Calculated properties

Crystal  Symmetry  System  Method  Remark  Result  measured
karrooite (MgTi$_{2}$O$_{5}$)  -  (001) slab, film thickness 10.1 Å  DFT (PBE)  -  surface energy per unit area 1.06 J m⁻²  -
Hf4SSe6Te  Pm  -  PBE+D3(BJ)  -  cell length a 6.447 angstrom; unit cell dimension b 3.714 angstrom; c-axis length 12.31 angstrom  -
monoclinic Li$_{4}$PH  C2/c  point defect V$_{Li}$[0], periodic cell with 24 atoms  DFT (r2SCAN)  -  computed largest energy gap near the Fermi level 0.510 eV; computed E$_{LUMO}$ − E$_{HOMO}$ 0.000 eV  -
rock-salt RbF  -  (001) slab, film thickness 17.2 Å  DFT (PBE)  -  electron affinity χ 0.81 eV  -
triclinic InGaAs$_{2}$  P1  -  hybrid DFT (HSE06)  -  computed largest energy gap near the Fermi level 0.702 eV; computed E$_{LUMO}$ − E$_{HOMO}$ 0.702 eV  Ga0.5In0.5As (alloy, F-43m): band gap = 0.75 eV
GeTe  -  Ga substituting for Ge in a sheet, 12.5% Ga  DFT (r2SCAN)  -  computed E$_{LUMO}$ − E$_{HOMO}$ 0.000 eV  -
wurtzite ZnS  P63mc  (11-20) surface, 3.8 Å film  DFT (PBEsol)  -  computed smallest valence-to-conduction band gap at the same k-point 3.148 eV  bulk ZnS (2H, P63mc): band gap = 3.91 eV (2 K, gap at Gamma)
GaAl5P3As3  P3m1  neutral Al vacancy (site 2 of 5), 48-atom cell, from the pure elements  DFT (r2SCAN)  -  E$_{f}$ 5.11 eV  -
trigonal GeC$_{5}$  P3m1  -  DFT (r2SCAN)  -  cell length a 2.780 angstrom; c-axis length 6.891 angstrom; volumetric mass density 4.776 g/cm³; average distance from each atom to its closest neighbor 1.594 angstrom; minimum atomic pair distance r$_{min}$ 1.506 angstrom  -
trigonal Ag$_{9}$InGaBi  P3  -  DFT (PBE)  -  DOS within ~0.4 eV of E$_{F}$ 0.308 states/eV per atom  -
rhombohedral CdInAlO$_{4}$  R3m  (11-20) slab, film thickness 6.6 Å  PBE+D3  doubtful: it includes the strain energy of another functional's geometry  surface energy per unit area 1.01 J m⁻²  -
NiAs-type PtSn  -  -  DFT (PBEsol)  -  DOS within ~0.4 eV of E$_{F}$ 0.372 states/eV per atom  -
rhombohedral GeSi$_{4}$  R-3m  -  DFT (r2SCAN)  -  computed largest energy gap near the Fermi level 0.725 eV; computed E$_{LUMO}$ − E$_{HOMO}$ 0.725 eV  Si0.8Ge0.2 (alloy, amorphous): optical gap = 1.62 eV (film, hydrogenated (a-Si1-xGex:H), glow discharge)
trigonal Ba$_{3}$Zr$_{2}$HfO$_{9}$  P-3m1  point defect In$_{Ba}$ (site 2 of 2), site fraction 1/6  DFT (PBE)  -  energy of substitution 5.24 eV  -
rock-salt PbSe  Fm-3m  -  HSE06@PBE  -  computed largest energy gap near the Fermi level 0.716 eV; computed E$_{LUMO}$ − E$_{HOMO}$ 0.716 eV  band gap = 0.27 eV (approximate)
FeCo  -  (110) film, about 10 Å thick, with Ti for the outermost Co  DFT (PBEsol)  doubtful  DOS within ~0.2 eV of E$_{F}$ 1.086 states/eV per atom; spin polarization near the Fermi level -40.31 %; maximum atom-resolved spin moment 2.643 μB  -
Hf3Ti3N4O6  Amm2  neutral Hf-on-Ti antisite (next to 3 N and 3 O), 48-atom cell, from the pure elements  DFT-LDA  -  E$_{f}$ -0.97 eV  -
C16 Al$_{2}$Cu  -  (101) slab, film thickness 5.6 Å  vdW-DF-cx  -  DOS within ~0.2 eV of E$_{F}$ 0.319 states/eV per atom  -
vacancy-ordered double perovskite Rb$_{2}$TeBr$_{6}$  Fm-3m  point defect Cs$_{Rb}$, site fraction 1/8  r²SCAN+D4  -  computed largest energy gap near the Fermi level 2.144 eV; computed E$_{LUMO}$ − E$_{HOMO}$ 2.144 eV  undoped Rb2TeBr6 (Fm-3m): optical gap = 2.07 eV (powder, UV-visible absorption edge)
Zr$_{2}$Pt$_{2}$SeS$_{7}$  -  2D sheet  DFT (r2SCAN)  doubtful: the cell and its end members may not have kept one structure  mixing energy relative to isostructural Pt$_{4}$SeS$_{7}$ and Zr$_{4}$SeS$_{7}$ sheets 80.70 meV atom⁻¹  -
InAlNSb  R3m  (11-20) surface, 3.9 Å film  DFT (PBE)  -  valence band maximum below the vacuum level 5.17 eV  -
trigonal InAl$_{2}$As$_{3}$  P3m1  -  DFT (PBEsol)  -  cell length a 4.113 angstrom; c-axis length 10.07 angstrom  -
TaWGeSi3  Amm2  -  DFT (PBEsol)  -  DOS within ~0.4 eV of E$_{F}$ 0.265 states/eV per atom  -
monoclinic InTe  C2/m  (010) slab, film thickness 8.8 Å  PW91  -  valence band maximum below the vacuum level 4.58 eV  -